| formula | space group | case | observed | theory | remark | calculated min. direct gap [eV] |
|---|---|---|---|---|---|---|
| Al5BN6 | R3 | - | - | HSE06@PBE | - | 5.873 |
| trigonal Ge2Sb2Te5 | - | -1% [11-20] uniaxial strain | unstrained Ge2Sb2Te5 (hexagonal, P-3m1): optical gap 0.5 eV | optB88-vdW | - | 0.446 |
| Zn5MgS6 | P3m1 | - | - | PBE0@PBE | - | 4.232 |
| IrSbS | Pmn21 | - | - | DFT-PBEsol | - | 0.872 |
| ordered Sn0.5Si0.5C | P63mc | +0.75% [11-20] uniaxial strain | - | DFT-PBEsol | - | 2.344 |
| AlBiSc2O6 | R3 | sheared by +6.75% between the [11-20] and [0001] axes | - | DFT-PBE | - | 2.608 |
| InAlGaAs3 | Cm | - | - | DFT-PBE | - | 0.278 |
| ordered Na0.5Li0.5S | P3m1 | +0.5% (0001) biaxial strain | - | HSE06@PBE | - | 2.306 |
| W2MoO9 | Cmmm | - | - | WC | doubtful: the gap is so narrow that the bands may be crossed or inverted | 0.770 |
| Bi2VAsO8 | I-4 | - | - | GW (G₀W₀@PBE) | - | 3.876 |
| rutile GeO2 | P42/mnm | - | band gap 4.68 eV (rutile) | DFT-r2SCAN | - | 2.678 |
| Zn2MgO3 | Cmc21 | sheared by +4.5% between the [010] and [100] axes | Zn2MgO3 (alloy, P63mc): band gap 3.99 eV (film, optical transmission) | DFT (LDA) | - | 1.671 |
| tetragonal HfO2 | - | - | HfO2 (monoclinic, P21/c): smallest direct gap 5.61 eV (powder, 300 K, diffuse reflectance) | BLYP | - | 4.617 |
| Hf2ZrS5Se | P3m1 | - | - | DFT (LDA) | - | 0.983 |
| Hf2PbBaO6 | Pmm2 | - | - | r2SCAN+rVV10 | - | 4.286 |
| Ti2ZrHfO8 | I-4m2 | - | - | DFT-PBE | - | 3.526 |
| TaF5 | I4/m | - | - | r2SCAN+D3(BJ) | - | 5.753 |
| Mg2SiGeO6 | Cm | - | - | DFT-r2SCAN | - | 4.435 |
| InAl2As2Sb | Imm2 | on the lattice of GaAl2As2Sb | - | vdW-DF-cx | - | 0.589 |
| SnGeO4 | Cmmm | -1.5% biaxial strain in the (010) plane | - | WC | doubtful: the result may owe much to the strain of another method's geometry | 0.926 |
| MgCd2Se3 | P3m1 | - | - | r2SCANh | - | 2.127 |
| rock-salt PbS | - | - | smallest direct gap 0.41 eV (rocksalt, 300 K, direct) | DFT-r2SCAN | - | 0.692 |
| PtS2 | - | 2D sheet | - | HSEsol | - | 2.755 |
| Cd2SnSiO6 | R3 | - | - | PBE0@PBE | - | 4.034 |